Crystal & Space group & System & Method & Remark & Result & measured \\
\hline
SrMgGaGe$_{2}$ & I$\bar{4}$m2, No. 119 & neutral Mg-on-Ga antisite (MgGa), 25 atoms per supercell & r2SCAN meta-GGA & - & density of states within about 0.4 eV of the Fermi level 0.340 states/eV per atom & - \\
LaRhNiSi$_{2}$ & I$\bar{4}$m2, No. 119 & Cu atom occupying a Ni lattice site (CuNi), 1 out of 5 & TM & - & density of states within about 0.4 eV of the Fermi level 0.765 states/eV per atom & - \\
Pt2Al3 & P-3m1 & Zn substituting for Pt, 8.33% Zn & r2SCAN+SOC & - & density of states within about 0.4 eV of the Fermi level 0.174 states/eV per atom & - \\
RhCo$_{2}$Pt & - & thin (100)-oriented layer, thickness ~7 Å, Ru replacing the outermost Co atoms & DFT (PBEsol) & - & magnetic moment 0.51 μB/atom & - \\
InGaSb$_{2}$ & Pmc2$_{1}$, No. 26 & Al atom occupying an In lattice site (AlIn), 1 out of 8 & SCAN+rVV10 & doubtful: the k-points may have missed a band edge, or a crossing of bands & calculated gap between filled and empty levels 0.058 eV & - \\
In$_{4}$P$_{3}$As & P3m1, No. 156 & - & HSE06 hybrid DFT & - & calculated widest gap near the Fermi level 1.085 eV; calculated gap between filled and empty levels 1.085 eV & - \\
FeCoNi2 & P4/mmm & neutral Co vacancy, 32-atom cell & DFT (PBEsol) & - & density of states within about 0.4 eV of the Fermi level 0.861 states/eV per atom; spin polarisation near the Fermi level -43.73 %; net spin moment of the cell 42.66 μB; largest spin moment on one atom 2.812 μB & - \\
Zr2Ti4CrN7 & I4/mmm & - & AM05 & not the ground state & density of states within about 0.4 eV of the Fermi level 0.403 states/eV per atom; spin polarisation near the Fermi level 0.74 %; largest spin moment on one atom 2.203 μB & - \\
Ir2O2F3 & C2/c & (110) surface, 8.7 Å film & r2SCAN meta-GGA & - & mean distance to the nearest neighbour 1.948 Å; distance between the film's outermost nuclei 8.009 Å; shortest distance between two atoms 1.794 Å & - \\
YRh$_{2}$Sn & I4/mmm, No. 139 & - & DFT (PBEsol) & without LO-TO splitting & highest zone-center phonon 213 cm-1 & - \\
Cd$_{4}$ZnO$_{5}$ & R3m, No. 160 & (11$\bar{2}$0) surface, 7.0 Å thin film & HISS & doubtful: it includes the strain energy of another functional's geometry & surface energy 0.80 J/m2 & - \\
In3Ga4AlSb8 & Pm & neutral In interstitial, 32-atom cell & r2SCAN meta-GGA & - & largest shift of a host atom 2.850 Å & - \\
palladium triphosphide (PdP$_{3}$) & Im$\bar{3}$, No. 204 & As atom occupying a P lattice site (AsP), 1 out of 24 & SevenNet-0 (machine-learned potential) & - & substitution energy 0.15 eV & - \\
MnCuGa & P$\bar{6}$m2, No. 187 & (11$\bar{2}$0) surface, 4.1 Å thin film & HSEsol & - & calculated band gap 0.00 eV & - \\
CsK$_{11}$Ga$_{12}$H$_{12}$ & P1, No. 1 & well-separated dopants & DFT (PBEsol) & - & interaction energy of the pair (negative for attraction) -0.006 eV & - \\
YNpSb$_{2}$ & P4/mmm, No. 123 & Nb atom occupying a Np lattice site (NbNp), 1 out of 8 & r2SCAN meta-GGA & - & density of states within about 0.4 eV of the Fermi level 0.376 states/eV per atom; spin polarisation near the Fermi level 71.38 %; largest spin moment on one atom 3.820 μB & - \\
pyrite-type magnesium peroxide & - & Ga atom occupying a Mg lattice site (GaMg), 1 out of 16 & DFT (PBEsol) & - & net spin moment of the cell 1 μB; largest spin moment on one atom 0.062 μB & - \\
LaCo$_{4}$B$_{4}$ & P4$_{2}$/n, No. 86 & (001) surface, 3.8 Å thin film & HISS & - & density of states within about 0.2 eV of the Fermi level 0.353 states/eV per atom & - \\
CrCo$_{5}$ & C2/m, No. 12 & (100) surface, 11.0 Å thin film & PBEsol+DMFT & - & largest lasting moment of a d shell in the paramagnet 0.652 μB; largest instantaneous moment of a d shell 2.192 μB; mass enhancement of the quasiparticles 1.873 & - \\
CaRuBN & P4/nmm, No. 129 & (100) surface, 7.1 Å thin film & r2SCAN meta-GGA & - & surface energy 1.79 J/m2 & - \\
orthorhombic germanium monosulfide & Pnma, No. 62 & isolated sheet, layer count 1 & rev-vdW-DF2 & doubtful: it relaxed to a cell whose proportions differ from the given one's by over 8% & ionization potential 5.11 eV & GeS (orthorhombic (GeS-type, Pnma)): ionisation energy = 5.7 eV (photoemission) \\
TiCu$_{2}$ & - & thin (10$\bar{1}$0)-oriented layer, thickness t ≈ 7 Å & MS1 & - & work function 4.78 eV & - \\
Cs$_{2}$PbCd$_{2}$Se$_{4}$ & C2/m, No. 12 & - & r2SCAN meta-GGA & - & volume 33.5 Å³/atom & - \\
KLiMnCl$_{6}$ & P312, No. 149 & (11$\bar{2}$0) surface, 12.5 Å thin film & HSE06 hybrid DFT & - & magnetic moment 0.33 μB/atom & - \\